[PBE] RhCo in P-3m1: net moment = 0.00 μB/atom
[LDA] Sc2GeSnO6 in R3: theoretical band gap = 2.05 eV
[LDA] PbCdSe2 in R-3m: bulk modulus = 67 GPa
[LDA] Ti5CN4 in Immm, -2.4% uniaxial strain along [001], other dimensions held: density of states within about 0.2 eV of the Fermi level = 0.368 states/eV per atom
[HSE06@PBE] MgZnO2 in R-3m, +1.2% biaxial strain in the (0001) plane: theoretical smallest direct gap = 4.710 eV; vs observed: MgZnO2 (alloy, P63mc): band gap = 4.5 eV (film)
[r²SCAN] HfSTe, two-dimensional crystal, on the lattice of ReSTe (remark: doubtful): work function = 4.02 eV
[PBEsol+D3] InAlSb2 in R3m, +4.5% shear strain between [1-100] and [0001] (remark: without LO-TO splitting): top optical phonon = 317 cm-1
[PBEsol] LuAlO3 in P63/mmc: density = 7.348 g/cm³, mean distance to the nearest neighbour = 1.928 Å, lattice constant a = 3.369 Å, lattice constant c = 11.49 Å, mean distance from the Lu site to its 6 nearest neighbours = 2.208 Å; vs observed: a = 3.614, c = 10.5 Å; LuAlO3 (perovskite, Pnma): density = 8.34 g/cm³ (single crystal)
[PBEsol] macedonite (lead titanate), +1% biaxial strain in the (110) plane: theoretical band gap = 1.71 eV
[LDA] Sc2GaAlO6 in Cm (remark: without LO-TO splitting): top optical phonon = 780 cm-1
[PET-OMat-S (machine-learned potential)] TiHfFe4 in F-43m: energy of formation = -0.31 eV/atom
[PBE] TaWC2 in R-3m: lattice constant a = 3.137 Å, lattice constant c = 15.29 Å, density = 14.87 g/cm³, mean distance to the nearest neighbour = 2.209 Å